DFT results

r2SCAN gives VNbN2 (space group P3m1) (at p = 3 GPa) a density of states within about 0.2 eV of the Fermi level of 0.473 states/eV per atom and a mean Fermi velocity of 2.827 10⁵ m/s.

PBE predicts that orthorhombic nickel monosilicide (space group Pnma) (+1.6% isotropic strain within the (001) plane) has a longest distance from Ni to its first shell of neighbours of 2.726 Å and a strain normal to the (001) plane of -1.651 %.

PBEsol predicts that PdCo (space group R-3m) (remark: not the ground state) has a lattice constant a of 2.644 Å, a lattice constant c of 12.62 Å, a density of 10.78 g/cm³, a mean distance to the nearest neighbour of 2.600 Å, a shortest distance from Co to its first shell of neighbours of 2.600 Å and a longest distance from Co to its first shell of neighbours of 2.644 Å.

Measurements on Co (Fm-3m) find a Young's modulus of 199.7 GPa (β (fcc), 298 K) and a C11 of 225 GPa (298 K). Measurements on Co (P63/mmc) find a shear modulus of 74.82 GPa (polycrystal, 298 K). r2SCAN gives Co (space group Fm-3m) a density of states within about 0.2 eV of the Fermi level of 0.640 states/eV per atom, a mean Fermi velocity of 5.502 10⁵ m/s, a spin polarisation near the Fermi level of -60.25 %, a shear modulus (Hill average) of 109.3 GPa, a Young's modulus (Hill average) of 280.0 GPa and an elastic constant C11 of 288.7 GPa.

RPBE predicts that TaNbO5 (space group Pmc21) (+3% isotropic strain within the (010) plane) (remark: doubtful) has a hole mass (harmonic mean over directions) of 4.707 m_e.

PET-MAD-S 1.6+D3(BJ) (machine-learned potential) gives ordered Mg2Si0.5Ge0.5 (space group P4/mmm) (uniaxial strain ∥ [100]: -3%) (remark: without LO-TO splitting) a highest zone-center phonon of 352 cm-1.

PET-OMat-S+D3(BJ) (machine-learned potential) predicts that lithium orthotitanate (space group Cmcm) (uniaxial strain ∥ [001]: +0.5%) has a volume of 9.7 Å³/atom.

PBE predicts that La2Ni7AlGe2 (space group P2/m) has a formation energy of -0.49 eV/atom.

PBE gives sodium perrhenate (space group I41/a) (remark: doubtful) a hole mass (harmonic mean over directions) of 4.083 m_e.

PBEsol gives Sc2TaVO8 (space group I-4) (-2% isotropic strain within the (001) plane) an electron effective mass of 3.26 m_e.

PBE gives CoNi3Ge4 (space group R3) a density of states within about 0.2 eV of the Fermi level of 0.586 states/eV per atom.

r2SCAN gives ScInGaN3 (space group C2/c) a formation energy of -0.69 eV/atom.